Computed values

Q: What does r2SCAN+rVV10 give for Ba2 F2 Te1 [P4/mmm]?
A: The magnetic moment per atom is 0.00 μ_B/atom.

Q: What does r2SCAN give for GdMgAu2 [Fm-3m]?
A: The density is 11.39 g/cm3, the cohesive energy is 3.91 eV per atom and the electronic density of states at the Fermi level N(E_F) is 0.50 per eV per atom.

Task: estimate the r2SCAN+U result for ZnSb₂O₄ (zinc antimonite) [P4₂/mbc] (NM calculation).
Answer: cell volume per atom 15.5 Å³/atom
As measured, ZnSb2O4 (P42/mbc) has a volume of 15.28 Å³/atom (diffraction).

Q: What does r2SCAN give for Ni1 O6 Se1 Sr2 [Fm-3m]?
A: The cell volume per atom is 11.4 Å³/atom.

Q: What does r2SCAN+rVV10 give for orthorhombic germanium selenide?
A: The cell volume per atom is 23.5 Å³/atom.
Measurements on it find a volume of 22.57 Å³/atom (diffraction).

Q: What does r2SCAN+D4 give for WO₃ (tungsten trioxide) [Pna2₁]?
A: The cell volume per atom is 13.2 Å³/atom.
In the lab, WO3 (P21/c) shows a volume of 13.24 Å³/atom (diffraction).

Task: estimate the r2SCAN+rVV10 result for Br6 Cu1 Rh1 Tl2 [Fm-3m].
Answer: density 6.68 g/cm3, energy above the convex hull of competing phases 47 meV/atom and cohesive energy 2.97 eV per atom

Task: estimate the r2SCAN result for Li2IBr [I-42d].
Answer: formation energy from the elements -1.56 eV per atom

Q: What does HSE06 give for F6 Ga1 Tl1 [R-3]?
A: The calculated E_g^dir is 5.04 eV.

Q: What does HSE06 give for BiO₂ (bismuth dioxide) [P2/c]?
A: The calculated band-gap energy is 1.22 eV.
Experimentally, BiO2 (C2/c) has an optical gap of 2.0 eV (at an unstated temperature).

Task: estimate the r2SCAN result for La1 N1 Ta8 [I4mm].
Answer: formation energy from the elements -0.14 eV per atom

Task: estimate the PBE result for Mn2 Na1 Ni1 O6 [Cm].
Answer: magnetic moment per atom 0.50 μ_B/atom

Task: estimate the HSE06 result for ordered Mg₀.₅Zn₀.₅HfN₂ [Pm].
Answer: calculated band-gap energy 3.35 eV

Task: estimate the r2SCAN+rVV10 result for Ba2 O8 Pt3 [C2/m].
Answer: formation energy from the elements -1.48 eV per atom

Q: What does r2SCAN give for Mn1 Rb2 S2 [P4₂/mcm]?
A: The formation energy from the elements is -1.27 eV per atom.

Task: estimate the PBE result for Al1 F6 In2 Na1 [Fm-3m].
Answer: formation energy from the elements -2.64 eV per atom

Q: What does r2SCAN give for F6 K3 Lu1 [P2₁/c]?
A: The calculated band-gap energy is 6.21 eV.

Task: estimate the r2SCAN+D4 result for Br6 Li3 Mo1 [P-62m].
Answer: magnetic moment per atom 0.00 μ_B/atom

Task: estimate the r2SCAN+rVV10 result for As2 Mn2 Sr1 [I4/mmm].
Answer: cell volume per atom 21.4 Å³/atom

Task: estimate the r2SCAN result for As4 Ni4 Ta5 [I4/m].
Answer: bulk modulus 212 GPa

Q: What does HSE06 under pressure (with r2SCAN's cells and pressures) give for Tl3VSe4 [I-43m]?
A: The HSE06 volume deformation potential of the minimum direct band gap is 1.78 eV.

Q: What does r2SCAN give for N3 Nb1 Zr1 [R3c]?
A: The formation energy from the elements is -1.37 eV per atom.

Task: estimate the r2SCAN+rVV10 result for Pb₃O₂(SO₄) (dibasic lead sulfate) [P2₁/m].
Answer: calculated band-gap energy 3.24 eV

Task: estimate the r2SCAN+rVV10 result for ordered TlBr₀.₂₅Cl₀.₇₅ [Pmmm].
Answer: density 7.39 g/cm3, energy above the convex hull of competing phases 4 meV/atom and cohesive energy 3.00 eV per atom